At the r2SCAN meta-GGA level, CsKGeCl6 (space group F-43m) shows an average ε∞ of 2.783, a n∞ (orientational average) of 1.668 and an optical anisotropy Δn (ne − no) of 0.000. According to MS0, HgZn3Se2Te2 (space group Cm) has an electron band mass of 0.05 m_0. According to r2SCAN meta-GGA, ScAlN2 (space group I41/amd) (+0.75% biaxial strain in the (001) plane) has a calculated lowest direct band-gap energy E_dir of 1.458 eV. At the r2SCAN meta-GGA level, FrRbK2OI2 (space group I4mm) shows an electron band mass of 0.34 m_0. At the r2SCAN meta-GGA level, CsKRb2Mg4P4 (space group I4mm) (remark: without LO-TO splitting) shows an ω_max(Γ) of 340 1/cm. According to r2SCAN meta-GGA, FeCu2Ga4 (space group I4/mmm) has a cell length a of 4.027 Å, a c-axis length of 11.96 Å, a crystallographic density Dx of 7.910 g/cc, an avg. NN distance rNN of 2.445 Å, a shortest Ga–neighbor distance in the first coordination shell of 2.416 Å and a maximum distance from Ga to its first-shell neighbors of 2.847 Å. According to r2SCAN+D3(BJ), UNI (space group P4/nmm) has a mean atomic volume of 24.1 Å³ per atom. Experimentally, it has a volume of 24.43 Å³/atom (diffraction). At the evGW@r2SCAN level, BaSrAlGa3O8 (space group P3) shows a calculated energy band gap of 6.31 eV. According to TASK, Re3S3Se2Te (space group P3m1) has a density of states within about 0.2 eV of the Fermi energy of 0.510 states/eV per atom, a spin polarisation of the electronic states near the Fermi level of 80.95 % and a largest on-site spin moment of 1.068 μ_B. At the PET-OMat-S (machine-learned potential) level, NiWF6 (space group R-3) (remark: without LO-TO splitting) shows an ω_max(Γ) of 623 1/cm. At the SevenNet-0 (machine-learned potential) level, YSc2In3S6 (space group C2/m) (remark: without LO-TO splitting) shows an ω_max(Γ) of 252 1/cm. At the BEEF-vdW level, Co2ZrGe2 (space group I4/mmm) shows a density of states within about 0.4 eV of the Fermi energy of 0.741 states/eV per atom. According to r2SCAN+SOC, TiNbMo (space group Imma) has a mean atomic volume of 17.7 Å³ per atom. At the SevenNet-0+D3(BJ) (machine-learned potential) level, AuNO2F6 (space group P2/m) shows a minimum optical phonon frequency ω_min at the Γ point (imaginary modes negative) of -26.66 1/cm. According to r2SCAN meta-GGA, HfTiNi2W2 (space group Imm2) (remark: without LO-TO splitting) has an ω_max(Γ) of 303 1/cm. At the DFT-LDA level, BaCa3Si8 (space group R32) (remark: doubtful: it includes the strain energy of another functional's geometry) shows a ΔEf of -0.38 eV per atom. According to DSH, YScIn2N4 (space group R-3m) (at 15 GPa) has a calculated energy band gap of 3.42 eV. According to HSE06 hybrid DFT, Hf2InN (space group R3m) (remark: without LO-TO splitting) has an ω_max(Γ) of 528 1/cm. At the HSEsol level, InGaN2 (space group P-4m2) shows a calculated energy band gap of 1.32 eV. In the lab, In0.5Ga0.5N (alloy, wurtzite, P63mc) shows a band gap of 1.75 eV (film, 295 K, optical absorption). According to vdW-DF2, PtRh2Zn (space group Cmmm) has a ΔEf of -0.23 eV per atom. At the HSE12s level, Sc2Ru3Ga (space group Cmmm) (remark: without LO-TO splitting) shows an ω_max(Γ) of 277 1/cm. According to r2SCAN50+SOC, GeTe2 (space group P41212) has a mean atomic volume of 34.6 Å³ per atom. According to DFT (PBEsol), Ta3IrGa5 (space group P-62m) has a ΔEf of -0.18 eV per atom. At the DFT (PBEsol) level, YScCS (space group P63mc) shows a density of states within about 0.2 eV of the Fermi energy of 0.064 states/eV per atom, a GH of 83.10 GPa, a VRH Young's modulus of 203.1 GPa, a C11 of 224.8 GPa, a C12 of 72.38 GPa and a C13 of 61.60 GPa. According to rSCAN, Ta2VRh (space group P4/mmm) has a ΔEf of -0.33 eV per atom. According to MS0, AgHg2AlSe2S2 (space group Cm) has an electron band mass of 0.11 m_0. According to PET-OMat-S (machine-learned potential), CaPtNiSi2 (space group I-4m2) has a C44 of 55.24 GPa, a ν (Hill average) of 0.342, a speed of sound (longitudinal, polycrystalline) of 4.848 km s⁻¹, a polycrystalline shear wave velocity of 2.376 km s⁻¹ and an elastic Debye temperature θD of 311.9 K. According to HSE06 hybrid DFT, YHf2NbO8 (space group I-4) has a calculated energy band gap of 5.04 eV. According to Stillinger-Weber (force field), Zn2Cd4Te5Se (space group Cm) has a GH of 21.70 GPa, a VRH Young's modulus of 56.62 GPa, a maximum phonon frequency at Γ (simulation cell) of 284.2 1/cm, an alloy formation enthalpy from the Cm parent compounds Cd6Te5Se and Zn6Te5Se of 6.143 meV per atom, a ν (Hill average) of 0.304 and a speed of sound (longitudinal, polycrystalline) of 3.647 km s⁻¹. According to r2SCAN meta-GGA, MgZn3S4 (space group R3m) has a minimum optical phonon frequency ω_min at the Γ point (imaginary modes negative) of 52.81 1/cm. According to DFT-LDA, Pb5S4Se (space group R3m) has a mean atomic volume of 26.9 Å³ per atom. At the r2SCAN+D3(BJ) level, tantalum disulphide (space group R-3m) (-0.8% uniaxial strain along [1-100]) (remark: without LO-TO splitting) shows an ω_max(Γ) of 385 1/cm. As measured, unstrained TaS2 (2H, P63/mmc) has a highest zone-centre phonon of 404 cm⁻¹ (single crystal, 300 K, Raman spectroscopy).